indium monoselenide (InSe) (P63/mmc, hexagonal) was studied in DFT-PBEsol, where its N(E) within ~0.2 eV of E_F equals 0.341 states/eV per atom.
Ba3Ca3InBiO2 (P-4m2, tetragonal) was studied in revPBE+D3(BJ) (remark: doubtful), where its N(E) within ~0.2 eV of E_F equals 0.207 states/eV per atom.
PtNiSi2 (Pmn21, orthorhombic) (-0.5% [010] uniaxial strain) was studied in LAK, where its N(E) within ~0.2 eV of E_F equals 0.247 states/eV per atom.
Pt6CoSi (P4/mmm, tetragonal) (external pressure of 1.5 GPa) was studied in DFT-PBEsol, where its N(E) within ~0.2 eV of E_F equals 1.094 states/eV per atom, its spin polarisation in the vicinity of the Fermi level equals -37.93 % and its maximum site-projected spin moment equals 2.129 Bohr magnetons.
Experimentally, HfC (Fm-3m) has a shear modulus of 193 GPa (300 K), a Young's modulus of 460 GPa and a Poisson's ratio of 0.166 (polycrystal, 95% dense, 298 K). hafnium carbide (HfC) (P63/mmc, hexagonal) (starting prototype: wurtzite) was studied in DFT-PBE, where its N(E) within ~0.2 eV of E_F equals 0.083 states/eV per atom, its Voigt–Reuss–Hill shear modulus equals 76.08 GPa, its Young's modulus (Voigt–Reuss–Hill average) equals 201.1 GPa, its energy relative to the rock-salt phase equals 273.2 meV atom⁻¹ and its ν_VRH equals 0.322.
Within LDA+SOC, niobium carbide (NbC) (F-43m, cubic) is found to have a N(E) within ~0.2 eV of E_F of 0.496 states/eV per atom and a mean Fermi velocity ⟨v_F⟩ of 5.375 10⁵ m/s.
Within DFT-PBE, CeZr (R-3m, rhombohedral) (+1% equibiaxial strain in (0001)) is found to have a N(E) within ~0.2 eV of E_F of 2.586 states/eV per atom, a mean Fermi velocity ⟨v_F⟩ of 2.424 10⁵ m/s, an energy difference ΔE with respect to the unstrained lattice of 1.394 meV atom⁻¹ and an average in-plane stress (tensile positive) of 1.121 GPa.
Within DFT-PBEsol, LiPdAl2 (Fm-3m) is found to have a N(E) within ~0.2 eV of E_F of 0.223 states/eV per atom, a mean Fermi velocity ⟨v_F⟩ of 10.73 10⁵ m/s, a direction-averaged Drude plasma frequency of 7.109 eV and a direction-averaged ρλ of 10.75 10⁻¹⁶ Ω m².